DFT results

Experimentally, LuVO4 (I41/amd) has a volume of 12.80 Å³/atom (298 K, diffraction). LDA gives orthorhombic LuVO4 [Cmcm] an atomic volume of 13.8 A^3/atom. CAM-B3LYP predicts that rhombohedral CdAlSbSe [R3m] (-1% biaxial strain in the (0001) plane) has an atomic volume of 28.6 A^3/atom. WC predicts that rhombohedral CaPdCuZn [R3m] has an atomic volume of 19.1 A^3/atom. LDA gives trigonal Ag3Ga2 [P-3m1] an atomic volume of 17.3 A^3/atom. optB88-vdW gives orthorhombic ordered Zr0.5Ti0.5GeO4 [Immm] (at 5 GPa) an atomic volume of 10.6 A^3/atom. Stillinger-Weber (force field) predicts that monoclinic CdHg2TeSSe [P21] has an atomic volume of 28.7 A^3/atom. PBEsol predicts that rhombohedral YCd2SbO6 [R3] has an atomic volume of 13.1 A^3/atom. r2SCAN gives monoclinic Ba2SnPbO6 [C2/m] (+1% uniaxial strain along [100]) an atomic volume of 15.0 A^3/atom.